Calculations on Bi₂OS₂ (space group P4/nmm) with HSE06+D3 yield a calculated bandgap of 1.21 eV. In the lab, Bi2OS2 (P4/nmm) shows an optical gap of 0.99 eV (from a Tauc plot that assumes a direct transition, at an unstated temperature, by diffuse reflectance, on a powder).
With DFT (r2SCAN), we obtain for GaCo₂Fe₈ (space group C2/m) a formation energy per atom of -0.11 eV/atom.